Simulation summary

Within HSE06@PBE, wurtzite boron monophosphide in P6_3mc is found to have a calculated band gap of 1.7 eV. In experiments on BP (F-43m), the band gap is 2.0 eV (298 K).
VCoSi in F-43m (+2% uniaxial strain along [001]) was studied in GW (G0W0@PBE), where its calculated band gap equals 0.8 eV.
Within DFT (r2SCAN), δ-titanium(II) hydride in Fm-3m (+2.4% uniaxial strain along [111]) is found to have a calculated band gap of 0.0 eV. Experimentally, unstrained TiH2 (Fm-3m) has a band gap of 0 eV (metallic, no gap).
silver(I) sulfide in P4_32_12 was studied in DFT (r2SCAN), where its calculated band gap equals 0.2 eV. Experiment gives Ag2S (monoclinic phase I (distorted anti-PbCl2 type), P21/c) a band gap of 0.9 eV (synchrotron IR transmission).
Within PBE+D3(BJ), Na5PF2 in P4/mmm (at 3 GPa) is found to have a calculated band gap of 0.0 eV.
Within PBE+D3(BJ), RbLaAsCl in R3m is found to have a calculated band gap of 1.8 eV.
Within DFT (r2SCAN), ordered Mg0.25Cd0.75Se in Amm2 (+3% uniaxial strain along [100]) is found to have a calculated band gap of 1.4 eV.
orthorhombic BaSi2 in Pnma was studied in hybrid DFT (HSE06), where its calculated band gap equals 1.3 eV. As measured, it has a band gap of 1.24 eV (diffuse reflectance).
Within HSE06@PBE, ordered W0.25Mo0.75O3 in Pm (+1.5% biaxial strain in the (001) plane) is found to have a calculated band gap of 3.2 eV.
Within DFT (LDA), Ge3SO6 in Cmcm (at 4 GPa) is found to have a calculated band gap of 2.6 eV.
Within DFT-PBE, InGa3As4 in R3m (on the lattice of InGa3Sb4) is found to have a calculated band gap of 0.0 eV. When In0.25Ga0.75As (alloy, F-43m) is measured, the band gap is 1.18 eV (film, strained on GaAs, optical measurement).
Within PBE+D3(BJ), ordered Mg0.75Zn0.25O in I4/mmm is found to have a calculated band gap of 1.1 eV.
Within DFT (LDA), CsCl-type caesium auride in Pm-3m is found to have a calculated band gap of 0.9 eV. When CsAu (Pm-3m) is measured, the optical gap is 2.6 eV (CsCl type, 298 K).
Ba2PbBi2 in Cmc2_1 was studied in DFT (LDA) (remark: doubtful: the gap is so narrow that the bands may be crossed or inverted), where its calculated band gap equals 0.1 eV.
ordered Rb0.25Cs0.75Br0.25I0.25Cl0.5 in P4/mmm was studied in HSE06@PBE, where its calculated band gap equals 5.2 eV.
Within HSE06@PBE, Sr2HfSnO6 in P4/mmm is found to have a calculated band gap of 4.1 eV.
LiScS2 in R-3m was studied in DFT-PBE, where its calculated band gap equals 1.4 eV.
Hg3Sb in Pmmm (at 2 GPa) was studied in DFT-PBEsol, where its calculated band gap equals 0.0 eV.
Rh2Co4Ni in Imm2 (-0.8% biaxial strain in the (100) plane) was studied in DFT-PBE, where its calculated band gap equals 0.0 eV.
Within hybrid DFT (HSE06), ordered ScGa0.5Al0.5O3 in P-6m2 (at 8 GPa) is found to have a calculated band gap of 5.5 eV.
Within GW (G0W0@PBE), ordered In0.5Sc0.5N in P3m1 (on the lattice of InAlN2) is found to have a calculated band gap of 2.7 eV.
Y3Sc4InN8 in Pm was studied in revPBE, where its calculated band gap equals 0.5 eV.
A sheet of PbSn3O4 was studied in hybrid DFT (HSE06), where its calculated band gap equals 3.3 eV.
CaMn2PAs in P3m1 (at 4 GPa) was studied in DFT-PBE, where its calculated band gap equals 0.0 eV.